When MgAlCrS4 (space group #74) is calculated with r²SCAN, the B/G ratio is 1.95, the speed of sound (longitudinal) is 7.19 km s⁻¹, the transverse acoustic velocity is 3.97 km s⁻¹, the average sound speed v_avg is 4.42 km s⁻¹, the Debye temperature is 497 K and the minimum lattice thermal conductivity is 1.2 W m⁻¹ K⁻¹.
When CuTi3V2(PO4)6 (space group #1) is calculated with r2SCAN+U, the B/G ratio is 2.51, the speed of sound (longitudinal) is 7.85 km s⁻¹, the transverse acoustic velocity is 4.01 km s⁻¹, the average sound speed v_avg is 4.49 km s⁻¹, the Debye temperature is 582 K and the minimum lattice thermal conductivity is 1.7 W m⁻¹ K⁻¹.
When Y2Pd3CuGe4 (space group P-4m2) is calculated with r²SCAN (remark: metallic, and in good metals electrons carry most of the heat), the B/G ratio is 3.85, the speed of sound (longitudinal) is 4.56 km s⁻¹, the transverse acoustic velocity is 2.00 km s⁻¹, the average sound speed v_avg is 2.26 km s⁻¹, the Debye temperature is 257 K and the minimum lattice thermal conductivity is 0.69 W m⁻¹ K⁻¹.
Experimentally, CuInS2 (I-42d) has a Debye temperature of 264 K (bulk). We ran r²SCAN on CuInS2 (space group #156) and found that its B/G ratio is 3.19, its speed of sound (longitudinal) is 4.51 km s⁻¹, its transverse acoustic velocity is 2.12 km s⁻¹, its average sound speed v_avg is 2.39 km s⁻¹, its Debye temperature is 256 K and its minimum lattice thermal conductivity is 0.63 W m⁻¹ K⁻¹.
When ZrTiSbAs (space group #186) is calculated with r²SCAN (remark: metallic, and in good metals electrons carry most of the heat), the B/G ratio is 1.71, the speed of sound (longitudinal) is 5.46 km s⁻¹, the transverse acoustic velocity is 3.13 km s⁻¹, the average sound speed v_avg is 3.48 km s⁻¹, the Debye temperature is 377 K and the minimum lattice thermal conductivity is 0.86 W m⁻¹ K⁻¹.
When Pd2GeSi (space group P21/m) is calculated with r²SCAN (remark: metallic, and in good metals electrons carry most of the heat), the B/G ratio is 2.51, the speed of sound (longitudinal) is 5.17 km s⁻¹, the transverse acoustic velocity is 2.64 km s⁻¹, the average sound speed v_avg is 2.95 km s⁻¹, the Debye temperature is 353 K and the minimum lattice thermal conductivity is 0.94 W m⁻¹ K⁻¹.
We ran r²SCAN on Zn3InGaO6 (space group #160) and found that its B/G ratio is 3.08, its speed of sound (longitudinal) is 6.26 km s⁻¹, its transverse acoustic velocity is 2.98 km s⁻¹, its average sound speed v_avg is 3.35 km s⁻¹, its Debye temperature is 439 K and its minimum lattice thermal conductivity is 1.3 W m⁻¹ K⁻¹.
Experiment gives RbI (Fm-3m) a longitudinal speed of sound of 2.245 km/s (298 K), a transverse speed of sound of 1.198 km/s (298 K) and a Debye temperature of 115 K (calorimetric, fit at T near theta/2). When CsCl-type RbI (space group Pm-3m) is calculated with r2SCAN+rVV10, the B/G ratio is 1.66, the speed of sound (longitudinal) is 2.58 km s⁻¹, the transverse acoustic velocity is 1.49 km s⁻¹, the average sound speed v_avg is 1.65 km s⁻¹, the Debye temperature is 142 K and the minimum lattice thermal conductivity is 0.26 W m⁻¹ K⁻¹.
We ran r²SCAN on La2MgFe2 (space group #65) (remark: metallic, and in good metals electrons carry most of the heat) and found that its B/G ratio is 1.79, its speed of sound (longitudinal) is 3.63 km s⁻¹, its transverse acoustic velocity is 2.05 km s⁻¹, its average sound speed v_avg is 2.28 km s⁻¹, its Debye temperature is 232 K and its minimum lattice thermal conductivity is 0.50 W m⁻¹ K⁻¹.
When ScPtAl2 (space group #63) is calculated with r²SCAN (remark: metallic, and in good metals electrons carry most of the heat), the B/G ratio is 1.91, the speed of sound (longitudinal) is 5.46 km s⁻¹, the transverse acoustic velocity is 3.03 km s⁻¹, the average sound speed v_avg is 3.38 km s⁻¹, the Debye temperature is 389 K and the minimum lattice thermal conductivity is 0.96 W m⁻¹ K⁻¹.
When Ca2FeAlPO3 (space group #129) is calculated with r²SCAN, the B/G ratio is 1.45, the speed of sound (longitudinal) is 7.31 km s⁻¹, the transverse acoustic velocity is 4.38 km s⁻¹, the average sound speed v_avg is 4.85 km s⁻¹, the Debye temperature is 617 K and the minimum lattice thermal conductivity is 1.6 W m⁻¹ K⁻¹.
We ran r2SCAN+U on CrSnF4 (space group #15) and found that its B/G ratio is 1.93, its speed of sound (longitudinal) is 3.40 km s⁻¹, its transverse acoustic velocity is 1.88 km s⁻¹, its average sound speed v_avg is 2.09 km s⁻¹, its Debye temperature is 256 K and its minimum lattice thermal conductivity is 0.67 W m⁻¹ K⁻¹.
We ran r2SCAN+rVV10 on PdSbSe4 (space group #12) (remark: metallic, and in good metals electrons carry most of the heat) and found that its B/G ratio is 3.00, its speed of sound (longitudinal) is 3.00 km s⁻¹, its transverse acoustic velocity is 1.44 km s⁻¹, its average sound speed v_avg is 1.62 km s⁻¹, its Debye temperature is 168 K and its minimum lattice thermal conductivity is 0.40 W m⁻¹ K⁻¹.
When Zr12AgZn3 (space group #123) is calculated with r²SCAN (remark: metallic, and in good metals electrons carry most of the heat), the B/G ratio is 2.39, the speed of sound (longitudinal) is 4.65 km s⁻¹, the transverse acoustic velocity is 2.41 km s⁻¹, the average sound speed v_avg is 2.70 km s⁻¹, the Debye temperature is 293 K and the minimum lattice thermal conductivity is 0.70 W m⁻¹ K⁻¹.
We ran r2SCAN+rVV10 on C11H11AgN2O3S (space group #2) and found that its B/G ratio is 2.91, its speed of sound (longitudinal) is 3.64 km s⁻¹, its transverse acoustic velocity is 1.77 km s⁻¹, its average sound speed v_avg is 1.99 km s⁻¹, its Debye temperature is 277 K and its minimum lattice thermal conductivity is 0.88 W m⁻¹ K⁻¹.
We ran r²SCAN on TiV5Mn4 (space group #123) (remark: metallic, and in good metals electrons carry most of the heat) and found that its B/G ratio is 1.20, its speed of sound (longitudinal) is 5.36 km s⁻¹, its transverse acoustic velocity is 3.37 km s⁻¹, its average sound speed v_avg is 3.71 km s⁻¹, its Debye temperature is 461 K and its minimum lattice thermal conductivity is 1.2 W m⁻¹ K⁻¹.
We ran r²SCAN on MoRu4Ga3 (space group #139) (remark: metallic, and in good metals electrons carry most of the heat) and found that its B/G ratio is 2.33, its speed of sound (longitudinal) is 6.05 km s⁻¹, its transverse acoustic velocity is 3.16 km s⁻¹, its average sound speed v_avg is 3.53 km s⁻¹, its Debye temperature is 439 K and its minimum lattice thermal conductivity is 1.2 W m⁻¹ K⁻¹.
When La2Ir3PdGe4 (space group #115) is calculated with r²SCAN (remark: metallic, and in good metals electrons carry most of the heat), the B/G ratio is 4.26, the speed of sound (longitudinal) is 4.22 km s⁻¹, the transverse acoustic velocity is 1.78 km s⁻¹, the average sound speed v_avg is 2.02 km s⁻¹, the Debye temperature is 225 K and the minimum lattice thermal conductivity is 0.61 W m⁻¹ K⁻¹.
When RhIr (space group #12) is calculated with r²SCAN (remark: metallic, and in good metals electrons carry most of the heat), the B/G ratio is 1.63, the speed of sound (longitudinal) is 5.85 km s⁻¹, the transverse acoustic velocity is 3.40 km s⁻¹, the average sound speed v_avg is 3.77 km s⁻¹, the Debye temperature is 466 K and the minimum lattice thermal conductivity is 1.2 W m⁻¹ K⁻¹.
We ran r²SCAN on Bi2MgIrO6 (space group #14) and found that its B/G ratio is 1.78, its speed of sound (longitudinal) is 4.38 km s⁻¹, its transverse acoustic velocity is 2.48 km s⁻¹, its average sound speed v_avg is 2.76 km s⁻¹, its Debye temperature is 353 K and its minimum lattice thermal conductivity is 0.96 W m⁻¹ K⁻¹.
When Sr3Pd2Au2Si4 (space group #71) is calculated with r²SCAN (remark: metallic, and in good metals electrons carry most of the heat), the B/G ratio is 2.24, the speed of sound (longitudinal) is 4.39 km s⁻¹, the transverse acoustic velocity is 2.32 km s⁻¹, the average sound speed v_avg is 2.60 km s⁻¹, the Debye temperature is 278 K and the minimum lattice thermal conductivity is 0.65 W m⁻¹ K⁻¹.
When kaliochalcite (KCu2H3S2O10) is calculated with r²SCAN, the B/G ratio is 1.74, the speed of sound (longitudinal) is 5.31 km s⁻¹, the transverse acoustic velocity is 3.03 km s⁻¹, the average sound speed v_avg is 3.37 km s⁻¹, the Debye temperature is 457 K and the minimum lattice thermal conductivity is 1.3 W m⁻¹ K⁻¹.
When CaScSe2 (space group P4/nmm) is calculated with r²SCAN (remark: metallic, and in good metals electrons carry most of the heat), the B/G ratio is 1.55, the speed of sound (longitudinal) is 5.28 km s⁻¹, the transverse acoustic velocity is 3.11 km s⁻¹, the average sound speed v_avg is 3.45 km s⁻¹, the Debye temperature is 361 K and the minimum lattice thermal conductivity is 0.79 W m⁻¹ K⁻¹.
We ran r²SCAN on Hf6InSn (space group #123) (remark: metallic, and in good metals electrons carry most of the heat) and found that its B/G ratio is 1.98, its speed of sound (longitudinal) is 3.87 km s⁻¹, its transverse acoustic velocity is 2.13 km s⁻¹, its average sound speed v_avg is 2.37 km s⁻¹, its Debye temperature is 254 K and its minimum lattice thermal conductivity is 0.58 W m⁻¹ K⁻¹.